Calculated properties

Within MEAM (force field), tetragonal Co1 Fe3 Ni2 (space group #123) is found to have a shear modulus (Hill average) of 66.01 GPa, a Young's modulus (Hill average) of 177.5 GPa, an elastic constant C11 of 335.7 GPa, an elastic constant C12 of 82.28 GPa, an elastic constant C13 of 150.0 GPa and an elastic constant C33 of 276.3 GPa.

Within MACE-MPA-0 (machine-learned potential), Mg2In2O5 (space group P63/mmc) is found to have a volume of 13.4 Å³/atom.

Within DFT-PBEsol, anti-CdI2-type Ti2O (pressure: 4 GPa) is found to have a lattice constant a of 2.933 Å, a lattice constant c of 4.702 Å, a density of 5.296 g/cm³, a mean distance to the nearest neighbour of 2.100 Å, a shortest distance from O to its first shell of neighbours of 2.100 Å and a longest distance from O to its first shell of neighbours of 2.100 Å. Measurements on Ti2O (anti-CdI2 type, P-3m1) at ambient pressure find a = 2.96 Å (298 K). Measurements on Ti2O (hexagonal, P-3m1) at ambient pressure find a density of 5 g/cm³ (X-ray density).

Within EAM (force field), Al (space group Fm-3m) (at 1.5 GPa) is found to have a volume of 16.3 Å³/atom. Experiment gives Al (Fm-3m) at ambient pressure a volume of 16.41 Å³/atom (diffraction).

trigonal Cd3 Se1 Te2 (space group #156) (-3.6% [0001] uniaxial strain) was studied in vdW-DF2, where its volume equals 37.1 Å³/atom.

Within DFT-PBEsol, monoclinic Al1 In2 Sb3 (space group #8) (Cm-type order, 44% pairs of dissimilar atoms) is found to have a formation energy of -0.08 eV/atom.

orthorhombic Cd2 Mg1 Se4 Zn1 (space group #38) (-3.6% [100] uniaxial strain) was studied in HSE06@PBE, where its calculated band gap equals 1.85 eV.

rhombohedral Ga1 O3 Sc1 (space group #161) (-1.6% [11-20] uniaxial strain) was studied in DFT-PBE, where its mean transverse strain equals 0.571 %.

Within DFT-PBEsol, α-quartz SiO2 (space group #152) (+2% [0001] uniaxial strain) (remark: without LO-TO splitting) is found to have a highest zone-center phonon of 1146 cm-1. As measured, unstrained SiO2 (P3221) has a highest zone-centre phonon of 1157 cm⁻¹ (1.5 K, infrared reflectivity fit).

Within PBE+U, rhombohedral Eu1 Si7 Tl3 (space group #167) is found to have a formation energy of 0.40 eV/atom.

cubic Co1 Fe1 O8 Ti4 (space group #216) was studied in DFT-PBE (remark: doubtful: it includes the strain energy of another functional's geometry), where its formation energy equals -2.31 eV/atom.

monoclinic Cd1 Mo2 O8 Zn1 (space group #3) (+1.6% equibiaxial strain in (100), other strain components zero) was studied in PET-OMat-S (machine-learned potential), where its energy relative to the unstrained cell equals 4.276 meV/atom and its mean in-plane stress, positive in tension equals 3.280 GPa.